Calculated properties

Crystal; Space group; Case; Theory; Remark; Result; expt.
RbLiS; P4/nmm; (100) surface, 13.1 Å film; HSE06@PBE; -; calculated energy gap 3.21 eV; -
NbMoTe4; P-6m2; Sb substituting for Te (next to 3 Mo), under +2.4% of biaxial strain in the (0001) plane, 25% Sb; optB86b-vdW; doubtful; density of states N(E) averaged over approximately E_F ± 0.4 eV 0.842 states/eV per atom; -
ZrTa2C3 (001) surface; Immm; 9.6 Å slab; AM05; doubtful: it includes the strain energy of another functional's geometry; γ_surf 4.03 J/m2; -
3R-ScCuO2; -; neutral Cu self-interstitial (Cu_i), 28-atom host supercell, chemical potentials taken from the elemental phases; PET-OMAD-S (machine-learned potential); -; ΔE_f 2.23 eV; -
Ni3P2Cl2 (010) surface; C2/m; 6.3 Å slab; PBE; -; work function φ 5.52 eV; -
Mg2PBr; R3m; (11-20) surface, 16.9 Å film; HSE06@PBE; -; calculated E_g^dir 1.591 eV; -
NiWO4 (001) surface; P2/c; 7.4 Å slab; HSE06; -; electron affinity (EA) 4.67 eV; -
Fe2PCl; P4mm; -; rev-vdW-DF2; doubtful; average volume per atom 16.1 Å^3/atom; -
AgCuAl; I4mm; -; PBE+D3(BJ); doubtful: it includes the strain energy of another functional's geometry; formation enthalpy -0.10 eV/atom; -
W2CoB2 (100) surface; Immm; 4.7 Å slab; PBEsol; -; density of states N(E) averaged over approximately E_F ± 0.2 eV 0.835 states/eV per atom; -
alpha-GeS; -; ultrathin sheet, 2-layer stack; LDA; -; ionisation energy 4.83 eV; GeS (orthorhombic layered, Pnma): ionisation energy = 5.74 eV (XPS)
CaCd2As2 (11-20) surface; P-3m1; 8.9 Å slab; PBE; -; calculated E_g^dir 0.394 eV; -
NbN; -; (11-20) surface slab, ~9 Å thick, outermost Nb replaced by Sc; PBE; -; density of states N(E) averaged over approximately E_F ± 0.2 eV 0.409 states/eV per atom; -
LiCu2Cd (10-10) surface; P6_3/mmc; 3.7 Å slab; PBEsol; -; calculated energy gap 0.00 eV; -
NaSbTe2; R-3m; -; PBEsol; -; formation enthalpy -0.44 eV/atom; -
zinc-blende CdSe; -; neutral vacancy on the Se sublattice (V_Se), Se-rich environment, 32 atoms per supercell; PBE; -; ΔE_f 2.72 eV; -
Si3Ge2C3 (110) surface; Fmm2; 4.7 Å slab; vdW-DF-cx; -; ionisation energy 4.43 eV; -
Ge3H; -; sheet, with Cl for the outermost H; PBE; -; "avg. NN distance r_NN 2.333 angstrom; out-of-plane distance between the outermost atoms 11.80 angstrom; nearest-neighbour distance from a substitution site to the rest of the slab 2.181 angstrom"; -
CoPdNi (100) surface; I4mm; 6.6 Å slab; EAM (force field); -; γ_surf 1.94 J/m2; -
TaMo3Se8; P-6m2; neutral Se-on-Mo antisite defect (Se_Mo) (site 2 of 2), 36-atom supercell; LDA; -; density of states N(E) averaged over approximately E_F ± 0.4 eV 0.311 states/eV per atom; -
Ag; -; (0001) surface slab, film thickness ~7 Å; r2SCAN; -; density of states N(E) averaged over approximately E_F ± 0.2 eV 0.287 states/eV per atom; -
TaNb3C2; P3m1; -; PBE; -; calculated occupied-unoccupied gap 0.000 eV; -
Fe2CoNiB2 (110) surface; Fmm2; 5.3 Å slab; LDA; -; work function φ 5.00 eV; -
Na9Sb2P; C2/m; Te-on-Sb substitution (Te_Sb), 1/4 substitution; HSE06; -; "calculated largest E_g near the Fermi energy 0.890 eV; calculated occupied-unoccupied gap 0.000 eV"; -
cubic Ag2O; Pn-3m; -; r2SCAN; -; "elastic stiffness coefficient c11 83.69 GPa; elastic stiffness coefficient c12 82.34 GPa; elastic stiffness coefficient c44 -0.89 GPa"; -
Ba2ScTaO6; Pmm2; N-on-O substitution (N_O) (site 1 of 5), 1/24 substitution; PBEsol; doubtful; "total spin moment per cell 0.384 μ_B; largest atomic spin magnetic moment 0.095 μ_B"; -
TiSi2C3; P3m1; Hf substituting for Ti (site 1 of 2), 1 in 8; PBE; doubtful: it includes the strain energy of another functional's geometry; substitution energy E_sub 0.40 eV; -
HfTa2WO8; P-1; -; LAK; doubtful: it includes the strain energy of another functional's geometry; formation enthalpy -2.83 eV/atom; -
ordered NiSi0.5Ge0.5 (010) surface; Pmc2_1; 11.5 Å slab; RPBE; doubtful: it includes the strain energy of another functional's geometry; γ_surf 1.70 J/m2; -
HfZrSe3S3; Pm; O substituting for S (site 3 of 3), 1 in 12; PBE+D3(BJ); doubtful; substitution energy E_sub -1.12 eV; -
LaBiS3 (11-20) surface; P3m1; 9.2 Å slab; PBE; -; "avg. NN distance r_NN 2.662 angstrom; slab thickness d between the centres of the outermost atoms 8.090 angstrom; shortest interatomic distance 2.496 angstrom"; -
Sc2Ni2SnTe; R3m; -; PET-OMat-S (machine-learned potential); -; formation enthalpy -0.80 eV/atom; -